First-principles data

hexagonal lithium iodide; DFT (PBEsol); theoretical bandgap 4.31 eV; vs measured: LiI (P63mc): optical gap 6.12 eV (film, exciton spectrum)
W2Mo2SeTe7 (P3m1), (0001)-plane biaxial strain: -2%; HSE06@PBE; theoretical bandgap 0.92 eV
SnBi2Sb2Te7 (P3m1); rev-vdW-DF2; theoretical bandgap 0.15 eV
cadmium(II) sulfate (CdSO4) (Cmcm); LDA+U; theoretical bandgap 2.89 eV
NaLiAl2O4 (C2/m), +1.2% [001]/[010] shear strain; HSE06@PBE (remark: doubtful: the step to a band edge, which was taken from another method's bands, may not hold here); theoretical bandgap 7.44 eV
WMoS3Se (P3m1), (0001)-plane biaxial strain: -1.5%; GW (G0W0 from PBEsol); theoretical bandgap 1.24 eV
Al4TeSe2S, two-dimensional crystal, uniaxial strain εyy = +4%, y in-plane and ⊥ shortest lattice vector; PBE+D3(BJ); theoretical bandgap 1.44 eV
TaP2VO10 (Amm2); DFT (PBEsol); theoretical bandgap 1.85 eV
AlB7N8 (Cm), at 1 gigapascals; DFT-LDA; theoretical bandgap 1.75 eV
ZrMoC2 (P4/mmm), (001)-plane biaxial strain: -1.5%; DFT (PBEsol); theoretical bandgap 0.00 eV
Al2S2Se (P-3m1); HSE03; theoretical bandgap 1.12 eV
Mg4S2SeTe (Imma), Imma configuration, 46% heteroatomic pairs; HSE06@PBE; theoretical bandgap 1.54 eV